Computed values

Task: estimate the HSE06 result for Ta2Co5NiAl4 (I4/mmm).
Answer: volume 12.1 Å³ per atom

Task: estimate the HSE06 result for SrCrO4 (strontium chromate) (Imma).
Answer: volume 15.5 Å³ per atom
Experiment gives SrCrO4 (P21/c) a volume of 14.26 Å³/atom (diffraction).

Q: What does HSE06 give for BeCd4S5 (I-4)?
A: The volume is 22.7 Å³ per atom.

Task: estimate the HSE06 result for LaFe2AlO6 (Imm2).
Answer: volume 10.9 Å³ per atom

Q: What does r²SCAN give for In4Ta3NbO16 (C2)?
A: The volume is 12.2 Å³ per atom.

Q: What does r²SCAN give for HgZn2Te3 (P3m1)?
A: The volume is 30.8 Å³ per atom.

Task: estimate the r²SCAN result for Mg3Sc4Al (P4/mmm).
Answer: volume 22.2 Å³ per atom

Q: What does r²SCAN give for BaSr3Sn2O8 (Amm2)?
A: The volume is 15.3 Å³ per atom.

Q: What does PET-OMat-S (machine-learned potential) give for TiV2N (P4/nmm)?
A: The volume is 11.8 Å³ per atom.

Task: estimate the EAM (force field) result for Fe4Pt (I4/m).
Answer: volume 11.5 Å³ per atom

Task: estimate the r²SCAN result for Pt4Pd3 (Immm).
Answer: volume 15.1 Å³ per atom

Q: What does r²SCAN give for Fe2Co (I4/mmm)?
A: The volume is 11.5 Å³ per atom.

Q: What does PBEsol give for NbPdAu7 (Imm2)?
A: The volume is 16.8 Å³ per atom.

Q: What does HSE06 give for monoclinic Cu2GeS3 (Cc)?
A: The volume is 18.6 Å³ per atom.

Q: What does PBEsol give for Sr2In3GaO8 (R-3m)?
A: The volume is 14.4 Å³ per atom.

Task: estimate the r²SCAN result for Sc4Co6InGa (P-3m1) (remark: doubtful: it relaxed to a cell whose proportions differ from the given one's by over 8%).
Answer: volume 15.3 Å³ per atom